Simulation summary

- tetragonal AlB2P2As (space group I-4m2, No. 119), +2% biaxial strain in the (001) plane, other dimensions held: evGW0@r2SCAN theoretical band gap 1.64 eV
- C54 TiGe2 (space group Fddd), -1% biaxial strain in the (001) plane: hybrid DFT (HSE06) lowest optical phonon at the zone centre (negative if imaginary) 100.5 cm⁻¹
- orthorhombic SnNaBr3 (space group Cmc21, No. 36): DFT (r2SCAN) (remark: doubtful: it includes the strain energy of another functional's geometry) energy of formation -1.30 eV per atom
- SrMn2P2 (space group P-3m1): PBEsol+U+SOC density of states within about 0.2 eV of the Fermi level 0.678 states/eV per atom, largest spin moment on one atom 1.786 μB, largest orbital moment on one atom, in size 0.010 μB
- CBrN (space group Pmmn), at 8 GPa: r2SCAN+rVV10 volume 15.6 Å³ per atom
- tetragonal AlRuMn (space group P4/nmm, No. 129), on the lattice of MnFeAl: DFT-LDA density of states within about 0.2 eV of the Fermi level 0.883 states/eV per atom
- Co2MnIn (space group Fm-3m): hybrid DFT (HSE06) density of states within about 0.2 eV of the Fermi level 0.244 states/eV per atom, spin polarisation near the Fermi level -1.26 %, largest spin moment on one atom 4.176 μB
- PbTaNbO6 (space group Cm): rVV10 (remark: doubtful: it includes the strain energy of another functional's geometry) energy of formation -2.59 eV per atom
- monoclinic Bi2CaS2O2 (space group Cm, No. 8): SevenNet-0 (machine-learned potential) elastic Debye temperature 136.6 K
- orthorhombic Al2STe2 (space group Imm2, No. 44): hybrid DFT (HSE06) (remark: without LO-TO splitting) top optical phonon 476 cm⁻¹
- B19 VPt (space group Pmma), +4.5% uniaxial strain along [001]: DFT (PBEsol) volume 14.1 Å³ per atom [measured: unstrained VPt (P4/mmm): volume = 14.08 Å³/atom (diffraction)]
- KNaNb2O6 (space group Pm), -0.75% biaxial strain in the (001) plane: DFT (r2SCAN) lattice constant a 4.020 Å, lattice constant b 3.911 Å, lattice constant c 8.059 Å, density 4.507 g/cm³, mean distance to the nearest neighbour 2.033 Å, strain normal to the (001) plane 1.072 % [measured: unstrained K0.5Na0.5NbO3 (alloy, Amm2): density = 4.46 g/cm³ (hot-pressed, dense ceramic)]
- rhombohedral RhLuF6 (space group R-3, No. 148): DFT (PBEsol) volume 14.9 Å³ per atom
- tetragonal Au5PdNb2Mg4 (space group I4/mmm, No. 139): DFT (r2SCAN) density 11.12 g/cm³, mean distance to the nearest neighbour 2.823 Å, lattice constant a 4.263 Å, lattice constant c 22.58 Å, mean distance from Pd to its 12 nearest neighbours 2.864 Å, mean distance from Au to its 12 nearest neighbours 2.908 Å
- tetragonal TlLi2AsO4 (space group I-42m, No. 121): DFT (PBEsol) mean electron mass 0.79 electron masses
- trigonal CdSr2I6 (space group P-31m, No. 162), at 4.5 GPa: HSE06+D3 (remark: without LO-TO splitting) top optical phonon 168 cm⁻¹